Simulation summary

Zr (space group Fm-3m) by LDA → near-Fermi-level density of states (DOS, window half-width ≈ 0.4 eV) 1.361 states/eV per atom
cadmium lead fluoride CdPbF₆ (space group R3̄), same cell size and shape as MgPbF₆ by GW (G₀W₀@HSE06) → calculated E_g (direct) 6.056 eV
As₄S₇ (space group P1̄) by HSE06+D3(BJ) → calculated VBM–CBM gap 0.79 eV
Si5GeSn4 (space group I-4m2), at 4 GPa by PBEsol0+SOC → calculated VBM–CBM gap 1.22 eV
Sc2HfO5 (space group Cmcm) by PBEsol → B_0 167 GPa
NbTa2W3 (space group P-3m1) by WC → near-Fermi-level density of states (DOS, window half-width ≈ 0.2 eV) 0.750 states/eV per atom
wurtzite CdS (space group P63mc), +2% uniaxial strain along [11-20] by PET-OMAD-S (machine-learned potential) → average volume per atom 24.9 Å³/atom [lab value: unstrained CdS (P63mc): volume 25.12 Å³/atom (diffraction)]
GeZr₂C₃ (space group P3m1) by PBEsol (remark: doubtful) → average electronic part of the relative permittivity 17.58, orientationally averaged refractive index in the long-wavelength limit 4.192
ordered HgSe₀.₇₅Te₀.₂₅ (space group P3m1) by PBEsol → B_0 48 GPa
strontium gold phosphide SrAu₂P (space group I4̄m2) by HSE06 (remark: doubtful: it includes the strain energy of another functional's geometry) → formation energy from the elements -0.68 eV atom⁻¹
CaPbCl₂I₂ (space group P1̄) by LDA → calculated E_g (direct) 3.054 eV
InB₂As₃ (space group Imm2) by HSE06 → calculated VBM–CBM gap 0.70 eV
LaFBr₂ (space group P6₃/mmc) by HSE06+D3 → frequency of the lowest Γ-point optical mode (negative values denote imaginary frequencies) 12.78 cm⁻¹
ordered In₀.₅Ga₀.₅Te (space group I4/mcm) by HSE06 → calculated VBM–CBM gap 0.00 eV
Sr₆GeO₈ (space group Fm3̄m) by PBEsol → average electronic part of the relative permittivity 3.734, orientationally averaged refractive index in the long-wavelength limit 1.932, linear birefringence (e-ray index minus o-ray index) 0.000
Pt (space group R3̄m) by LDA → average volume per atom 14.9 Å³/atom [lab value: Pt (Fm-3m): volume 15.08 Å³/atom (diffraction)]